With PBE+D3(BJ), we obtain for GaIn$_3$Se$_3$S (P3m1, #156) (under biaxial strain of +1.6% in the (0001) plane) a lowest optical phonon frequency at Γ (imaginary shown as negative) of 21.31 cm-1.
Calculations on Zn$_3$CdO$_2$Te$_2$ (P$\bar{4}$m2, #115) with PBE yield a formation energy of -0.68 eV/atom.
Calculations on VS$_2$ (P$\bar{3}$m1, #164) with LDA yield a volume per atom of 15.4 Å^3/atom.
Calculations on γ′-AlNi$_3$ with r²SCAN yield a total magnetic moment per atom of 0.22 Bohr magnetons per atom. In experiments on it, the saturation moment per atom is 0.0575 μB (L12).
With HSE06@PBE, we obtain for a free-standing 2D crystal of SnZrN$_2$Cl$_2$ (both in-plane lattice constants changed by +1%) a VBM depth below vacuum of 7.83 eV.
Calculations on monoclinic BiBaO$_3$ (C2/m, #12) (under biaxial strain of +1% in the (100) plane) with PET-OMAD-S (machine-learned potential) yield an elastic strain energy of 2.277 meV atom⁻¹ and a mean in-plane stress σ$_∥$ (positive = tensile) of 2.219 GPa.
With SCAN, we obtain for a free-standing 2D crystal of WS$_2$ an E$_{vac}$ − E$_{CBM}$ of 3.98 eV.
With vdW-DF-C09, we obtain for CoSe (P6$_3$/mmc, #194) (at 8 gigapascals) a volume per atom of 13.9 Å^3/atom. In experiments on CoSe (P63/mmc) at ambient pressure, the volume is 15.12 Å³/atom (diffraction).
With HSE06@PBE, we obtain for SnGaAlCd$_3$O$_8$ (Cm, #8) (under biaxial strain of -1% in the (010) plane) a theoretical band gap of 2.13 eV.
Calculations on a free-standing 2D crystal of HgPSeS$_2$ with HSE06@PBE yield a theoretical band gap of 2.66 eV.
With LDA, we obtain for Cs2K3LiO2Te (P-4m2) (remark: doubtful: it includes the strain energy of another functional's geometry) a formation energy of -1.26 eV/atom.
With r²SCAN, we obtain for YSc2InN4 (I4/mmm) (+6.75% shear strain between [110] and [001]) a mean nearest-neighbour (NN) spacing of 2.304 angstrom, a shortest In nearest-neighbour distance of 2.307 angstrom and a longest In–neighbour distance in the first coordination sphere of 2.337 angstrom.
Calculations on ferruccite (NaBF$_4$) (Cmcm, #63) with GW (G0W0@PBEsol) yield a theoretical min. direct gap of 12.88 eV.
With PBEsol, we obtain for Rh$_3$La (R$\bar{3}$m, #166) (-2% [11$\bar{2}$0] uniaxial strain) a volume per atom of 17.5 Å^3/atom. As measured, unstrained Rh3La (R-3m) has a volume of 18.06 Å³/atom (diffraction).
Calculations on zinc-blende GeC (uniaxial strain ∥ [111]: +3.6%, transverse dimensions constant) with r²SCAN yield an elastic strain energy of 20.84 meV atom⁻¹ and a uniaxial stress σ (positive in tension) of 15.01 GPa.
With MACE-MPA-0 (machine-learned potential), we obtain for SnIn$_2$Ag$_9$ (P2/m, #10) a formation energy of -0.03 eV/atom.